First-principles data

optB88-vdW gives δ′-niobium nitride a volume of 10.8 Å³ per atom. When it is measured, the volume is 10.55 Å³/atom (diffraction).